DFT results

With WC, we obtain for Cu2CdSnO4 (P-3m1) a DOS within ~0.2 eV of EF of 0.556 states/eV per atom and a largest single-site spin moment (m_max) of 0.000 μB.
Calculations on TaPF (P3m1) with r2SCAN+rVV10 yield a DOS within ~0.2 eV of EF of 0.602 states/eV per atom and an average Fermi velocity of 3.998 10⁵ m/s.
With GGA-PBE, we obtain for a 2D slab of MoReS4 a DOS within ~0.2 eV of EF of 0.484 states/eV per atom.
Calculations on Ag with GGA-PBEsol yield a DOS within ~0.2 eV of EF of 0.263 states/eV per atom, an average Fermi velocity of 14.18 10⁵ m/s, a VRH shear modulus G of 35.07 GPa, a polycrystalline Young's modulus (Hill) of 95.83 GPa, an elastic stiffness constant C12 of 107.0 GPa and an elastic stiffness constant C44 of 53.44 GPa. In experiments on it, the shear modulus is 30.3 GPa (293 K, isotropic aggregate), the Young's modulus is 76 GPa (fcc, 293 K), the C12 is 89.7 GPa (single crystal, 293 K, isothermal) and the C44 is 46.1 GPa.
Calculations on a sheet of InNbS3 (+1.5% biaxial strain in its plane) with LDA (remark: doubtful) yield a DOS within ~0.2 eV of EF of 0.377 states/eV per atom.
Calculations on Ca2Cd3As3 (P4mm) (same cell size and shape as Ca2In3As3) with GGA-PBE yield a DOS within ~0.2 eV of EF of 0.446 states/eV per atom.
Calculations on Pd3Mn (Pm-3m) (on the lattice of Ni3Mn) with GGA-PBEsol yield a DOS within ~0.2 eV of EF of 0.970 states/eV per atom, a spin polarization near EF of 41.99 % and a largest single-site spin moment (m_max) of 3.343 μB. When Pd3Mn (I4/mmm) is measured, the ordered moment is 4 μB (for Mn, give or take 0.2, by neutron diffraction, on a polycrystal).
Calculations on Ba2SbNbO6 (P4/mmm) with GGA-PBE (remark: doubtful) yield a DOS within ~0.2 eV of EF of 0.170 states/eV per atom.